First-principles data

Compound, Symmetry, Case, Method, V/N [Å³ per atom], experiment
Al₄CuRh, No. 123, -, MACE-MPA-0 (machine-learned potential), 16.6, -
Ge5C7, Cm, -2.25% biaxial strain in the (010) plane, PET-OMAD-S (machine-learned potential), 11.9, -
demicheleite-(Cl) (BiClS), -, +3% strain applied along the [001] axis, PET-OMat-S+D3(BJ) (machine-learned potential), 25.5, unstrained BiClS (Pnma): volume 25.33 Å³/atom (diffraction)
T2-phase NaNbO₃, -, -, PBE, 12.1, NaNbO3 (Pbcm): volume 11.88 Å³/atom (diffraction)
ordered W₀.₄Mo₀.₆N, No. 187, -, PBE, 10.3, -
GeO₆Si₂, No. 5, +1.2% biaxial strain parallel to (001), SevenNet-0 (machine-learned potential), 14.0, -
Ni2AuIn3, Cmmm, -, PBEsol, 18.4, -
La2NiAlO6, P4/mmm, -, MACE-MPA-0 (machine-learned potential), 11.4, -
CuIn₂LiTe₄, No. 82, -, r²SCAN, 31.7, -
ordered HfSnS₃.₅Te₀.₅, No. 8, -, PET-OMAD-S (machine-learned potential), 23.8, -
AsBi₃Se₃, No. 160, -, LDA, 29.3, -
ordered In₂Se₀.₅S₀.₅, No. 156, -, rev-vdW-DF2, 26.4, -